First-principles data

| Compound | Space group | System | Functional | Remark | Result | experiment |
|---|---|---|---|---|---|---|
| ordered Al<sub>0.5</sub>In<sub>0.5</sub>GaS<sub>3</sub> | R3 | +1.5% axial strain in the [11-20] direction | GW (G₀W₀@PBEsol) | - | theoretical band gap 1.89 eV | - |
| Ba<sub>2</sub>PbTiO<sub>6</sub> | P4/mmm | under an applied pressure of 8 GPa | DFT (PBE) | - | volume 14.0 Å³/atom | - |
| SrDy2MnS5 | I4/mcm | - | DFT (PBE) | - | lattice constant a 7.639 Å; lattice constant c 13.43 Å | - |
| WNCl | - | nanosheet | DFT (PBE) | doubtful | work function 5.24 eV | - |
| Ga<sub>5</sub>ScN<sub>6</sub> | Cm | - | PET-OMat-S (machine-learned potential) | - | volume 12.2 Å³/atom | - |
| ordered Ge<sub>0.25</sub>Si<sub>0.75</sub> | P-4m2 | - | GW (G₀W₀@PBE) | - | theoretical band gap 0.87 eV | - |
| ordered Sc<sub>0.5</sub>In<sub>0.5</sub>N | R-3m | - | DFT-LDA | - | hole mass (harmonic mean over directions) 0.415 m_e | - |
| ordered Sn<sub>0.5</sub>Ge<sub>0.5</sub>Se<sub>2</sub> | P-3m1 | - | r2SCAN+D3(BJ) | - | formation energy -0.28 eV/atom | - |
| ordered ScGa<sub>0.5</sub>Al<sub>0.5</sub>O<sub>3</sub> | Cm | - | SevenNet-0 (machine-learned potential) | - | shear modulus (Hill average) 64.78 GPa; Young's modulus (Hill average) 170.6 GPa; Poisson's ratio (Hill average) 0.317; longitudinal speed of sound in a polycrystal 7.617 km/s; transverse speed of sound in a polycrystal 3.947 km/s; elastic Debye temperature 586.4 K | - |
| Li<sub>3</sub>Ag<sub>3</sub>PAs | P3m1 | -0.5% axial strain in the [0001] direction | DFT (PBEsol) | - | density of states within about 0.2 eV of the Fermi level 0.049 states/eV per atom; energy relative to the unstrained cell 0.146 meV/atom; uniaxial stress, positive in tension -0.567 GPa | - |
| RuAl<sub>2</sub> | Fddd | - | PET-OMat-S (machine-learned potential) | - | shear modulus (Hill average) 91.73 GPa; Young's modulus (Hill average) 232.0 GPa; Poisson's ratio (Hill average) 0.264; longitudinal speed of sound in a polycrystal 6.856 km/s; transverse speed of sound in a polycrystal 3.881 km/s; elastic Debye temperature 532.0 K | Debye temperature 520 K (orthorhombic TiSi2 type, ceramic, from elastic constants, ultrasonic pulse echo) |
| TaNb<sub>2</sub>MoCo<sub>8</sub> | R3m | +1% (0001) biaxial strain | MACE-MPA-0 (machine-learned potential) | - | energy relative to the unstrained cell 2.657 meV/atom; mean in-plane stress, positive in tension 3.351 GPa | - |
| rocksalt rubidium hydride | Fm-3m | +1.5% (001) biaxial strain | HSE06@PBE | - | theoretical band gap 3.83 eV | unstrained RbH (Fm-3m): optical gap 4.91 eV (at an unstated temperature, by optical transmission) |
| Sr<sub>2</sub>HfSnO<sub>6</sub> | P4/mmm | - | DFT (PBEsol) | - | volume 13.6 Å³/atom | - |
| Sc2SeTe2 | - | sheet | DFT (PBE) | without LO-TO splitting | highest zone-center phonon frequency 257 cm-1 | - |
| ordered W<sub>0.5</sub>Mo<sub>0.5</sub>N | P3m1 | +1% (0001) biaxial strain | SevenNet-0 (machine-learned potential) | - | energy relative to the unstrained cell 3.921 meV/atom; mean in-plane stress, positive in tension 5.912 GPa | - |
| ordered Ta<sub>0.5</sub>Nb<sub>0.5</sub>Co<sub>3</sub> | P-6m2 | - | DFT (PBEsol) | - | lattice constant a 5.098 Å; lattice constant c 4.093 Å; density 11.31 g/cm³; mean distance to the nearest neighbour 2.448 Å | - |
| ordered Sn<sub>0.5</sub>Ge<sub>0.5</sub>In<sub>2</sub>Te<sub>4</sub> | - | nanosheet | DFT (PBEsol) | - | density of states within about 0.2 eV of the Fermi level 0.265 states/eV per atom | - |
| FeCo2Sn3 | Cmmm | - | AM05 | - | formation energy -0.12 eV/atom | - |
| CaCu5-type ThCo<sub>5</sub> | - | - | DFT (PBEsol) | - | lattice constant a 4.860 Å; lattice constant c 3.965 Å; density 10.78 g/cm³; mean distance to the nearest neighbour 2.492 Å | a = 5.005, c = 3.987 Å (CaZn5 type) |
| scandium tantalate | Cmc2<sub>1</sub> | - | SevenNet-0 (machine-learned potential) | without LO-TO splitting | highest zone-center phonon frequency 925 cm-1 | - |
| TiCoPtAl | Pmmm | - | DFT (PBE) | - | formation energy -0.67 eV/atom | - |
| La<sub>2</sub>AlAs<sub>3</sub> | P-6m2 | under an applied pressure of 1 GPa | PBE+D3(BJ) | - | density of states within about 0.2 eV of the Fermi level 0.502 states/eV per atom | - |
| rutile manganese dioxide | - | -1.5% (001) biaxial strain | DFT (PBEsol) | - | volume 8.9 Å³/atom | unstrained MnO2 (P42/mnm): volume 9.25 Å³/atom (diffraction) |